At the r2SCAN+rVV10 level, NaO (P6$_3$/mmc) (remark: doubtful) shows a near-Fermi-level density of states (DOS, window half-width ≈ 0.4 eV) of 1.734 states/eV per atom. At the PBEsol level, hexagonal La2O3 (P-3m1) (-0.75% biaxial strain in the (10-10) plane) shows a cell volume per atom of 16 Å^3/atom. In the lab, unstrained La2O3 (Ia-3) shows a volume of 18.62 Å³/atom (diffraction). According to r2SCAN, TlBiSe$_2$ (R$\bar{3}$m) (remark: without LO-TO splitting) has an ω$_{max}$(Γ) of 148 cm⁻¹. According to PET-OMat-S (machine-learned potential), BaCdOSe (Cmcm) has a bulk modulus of 45 GPa. According to PBEsol, NiAs-type MgTe (P6$_3$/mmc) has a theoretical density of 4.894 g/cm3, an average nearest-neighbour interatomic distance of 2.954 angstrom, a lattice parameter a of 4.180 angstrom, a c-axis length of 6.812 angstrom and a shortest Mg nearest-neighbor distance of 2.954 angstrom. In the lab, MgTe (wurtzite, P63mc) shows a density of 3.85 g/cm³. According to r2SCAN, NbAl$_5$ (P6$_3$22) (uniaxial strain ε = +1.6% along [0001]) has a lowest zone-centre optic mode frequency (negative when imaginary) of 119.6 cm⁻¹. At the PET-OMAD-S (machine-learned potential) level, Au$_4$In$_7$Sb (Amm2) (uniaxial strain ε = -3% along [010]) shows a total energy per atom referenced to zero strain of 2.516 meV per atom and an applied uniaxial stress (σ > 0 for tension) of -1.149 GPa. At the PET-OMAD-S (machine-learned potential) level, a 2D sheet of NbS$_2$ shows a lowest zone-centre optic mode frequency (negative when imaginary) of 226.0 cm⁻¹. At the PBE+D3(BJ) level, ordered WS$_{1.5}$Se$_{0.5}$ (Cm) (uniaxial strain ε = -1% along [010]) shows a cell volume per atom of 18 Å^3/atom. According to PBE, LuScO$_3$ (I4/mcm) has an electron band mass of 0.36 m_e. At the PBE level, CaRuO$_3$ (Pm$\bar{3}$m) (at the lattice parameters of SrRuO$_3$) shows a net magnetization of 0.4 Bohr magnetons per atom. At the PBEsol level, GaBN2 (R3m) (at 5 GPa) shows a hole eff. mass (directional harmonic avg.) of 0.595 m_e. According to PBE, a 2D sheet of ZrSn$_2$S$_6$ has an E$_{vac}$ − E$_{VBM}$ of 6.7 eV. At the PBE level, tetragonal PbTiO$_3$ (uniaxial strain ε = +1.5% along [110]) shows a hole eff. mass (directional harmonic avg.) of 0.594 m_e, a total energy per atom referenced to zero strain of 1.587 meV per atom and an applied uniaxial stress (σ > 0 for tension) of 2.377 GPa. At the PET-OMat-S+D3(BJ) (machine-learned potential) level, ordered PbSi$_{0.5}$Ge$_{0.5}$N$_2$ (P3m1) (under biaxial strain of -1% in the (0001) plane) shows a cell volume per atom of 15 Å^3/atom. At the PBEsol level, MgAl$_2$SnO$_6$ (R32) (8 GPa) shows a cell volume per atom of 9 Å^3/atom.